We ran BLYP on T′-neodymium cuprate (I4/mmm, No. 139) (remark: 4f moments left out) and found that its μ_spin(Cu) is 0.00 Bohr magnetons. In the lab, it shows an ordered moment of 0.46 μB (for Cu, 80 K, neutron powder diffraction).

We ran SCAN on 211 MAX phase Ta₂AlC (remark: without LO-TO splitting) and found that its top zone-centre optical mode is 672 cm^-1.

We ran MACE-MPA-0 (a learned potential that was trained on PBE), at its own relaxed structure and not DFT's on Na2B8O13 (P21/c) and found that its V/N is 11 Å^3/atom. Experiment gives it a volume of 10.70 Å³/atom (diffraction).

We ran HSEsol on neodymium scandate (NdScO₃) (Pnma, No. 62) and found that its V/N is 13 Å^3/atom. In experiments on it, the volume is 12.91 Å³/atom (diffraction).

We ran hybrid DFT (HSE06) on Ba₆BiB₃S₁₂ (P2₁/c, No. 14) (cell and ions relaxed in r2SCAN+rVV10) and found that its theoretical VBM–CBM gap is 3.5 eV.

We ran vdW-DF3-opt2 on β-Ti₃Au and found that its V/N is 16 Å^3/atom. As measured, it has a volume of 16.54 Å³/atom (diffraction).

When BaTe4O9 (C2/c) is calculated with B3LYP, the theoretical E_g^dir is 4.91 eV.

When Ba₅In₄Te₄S₇ (Imm2, No. 44) (cell and ions relaxed in r2SCAN+rVV10) is calculated with G₀W₀@r²SCAN, the theoretical E_g^dir is 2.58 eV. Experiment gives Ba5In4Te4S7 (Imm2) a band gap of 2.13 eV (optical absorption edge).